Simulation summary

[DFT (PBEsol)] orthorhombic CrCS (space group Pmn21), under biaxial strain of +1.6% in the (001) plane, other dimensions fixed: DOS within ~0.2 eV of EF = 0.672 states/eV per atom, E_strain = 5.504 meV per atom, direction-averaged in-plane stress σip (positive for tension) = 4.706 GPa
[DFT (PBEsol)] cubic GdScIr4 (space group F-43m): DOS within ~0.2 eV of EF = 0.642 states/eV per atom, spin polarisation near the Fermi level = 2.79 %, largest single-site spin moment (m_max) = 6.796 Bohr magnetons
[DFT (PBE)] trigonal Cd2SnSe2Te (space group P3m1), 1.5 GPa: DOS within ~0.2 eV of EF = 0.137 states/eV per atom
[DFT (PBEsol)] trigonal Ti4Al2CN (space group P-3m1), uniaxial strain ε = -1.5% along [1-100]: DOS within ~0.2 eV of EF = 0.448 states/eV per atom, E_strain = 2.675 meV per atom, uniaxial stress σ (positive in tension) = -4.310 GPa
[DFT-LDA] α-Ti (space group P63/mmc), -2.4% biaxial strain in the (10-10) plane: DOS within ~0.2 eV of EF = 1.139 states/eV per atom, average band velocity magnitude at EF = 2.513 10⁵ m/s, E_strain = 12.69 meV per atom, direction-averaged in-plane stress σip (positive for tension) = -4.176 GPa
[WC] tetragonal TiTaNb2N4 (space group P4/mmm): DOS within ~0.2 eV of EF = 0.448 states/eV per atom
[LAK] MgMnGe (space group P4/nmm), -2.25% uniaxial strain along [001]: DOS within ~0.2 eV of EF = 0.401 states/eV per atom, spin polarisation near the Fermi level = 0.87 %, largest single-site spin moment (m_max) = 3.400 Bohr magnetons; vs measured: unstrained MgMnGe (P4/nmm): ordered moment = 2.9 μB (powder, for Mn, 2 K, neutron diffraction)
[SCAN] Ga2AsBi (space group P-4m2), at 2 GPa (remark: doubtful: the cells may differ in a second way, such as a distortion that only some of them made, so their differences needn't come from the stated change): DOS within ~0.2 eV of EF = 0.379 states/eV per atom, average band velocity magnitude at EF = 10.94 10⁵ m/s
[DFT (PBE)] A15 V3Pb (space group Pm-3n), uniaxial strain ε = +1.6% along [111]: DOS within ~0.2 eV of EF = 1.346 states/eV per atom, E_strain = -0.035 meV per atom, uniaxial stress σ (positive in tension) = 0.218 GPa
[DFT (PBEsol)] ZnPt2In3 (space group R3m): DOS within ~0.2 eV of EF = 0.429 states/eV per atom
[r2SCAN meta-GGA] CrB-type SrSi: DOS within ~0.2 eV of EF = 0.314 states/eV per atom
[DFT-LDA] C54 TiSi2 (space group Fddd), under uniaxial strain of +2% in the [010] direction, other dimensions fixed: DOS within ~0.2 eV of EF = 0.373 states/eV per atom, E_strain = 5.452 meV per atom, uniaxial stress σ (positive in tension) = 6.276 GPa
[PBE+D3(BJ)] mitrofanovite Pt3Te4, biaxial ε∥ = +2%, (0001) plane: DOS within ~0.2 eV of EF = 0.339 states/eV per atom, E_strain = 9.685 meV per atom, direction-averaged in-plane stress σip (positive for tension) = 3.385 GPa
[DFT (PBE)] hexagonal VC (space group P63/mmc): DOS within ~0.2 eV of EF = 0.689 states/eV per atom, average band velocity magnitude at EF = 3.663 10⁵ m/s
[DFT (PBEsol)] VWO5 (space group I4mm), on the lattice of HfWO5: DOS within ~0.2 eV of EF = 0.367 states/eV per atom, spin polarisation near the Fermi level = 75.75 %, largest single-site spin moment (m_max) = 0.848 Bohr magnetons
[r2SCAN+D4] rhombohedral Li2Br3 (space group R-3c), 2 GPa: DOS within ~0.2 eV of EF = 0.946 states/eV per atom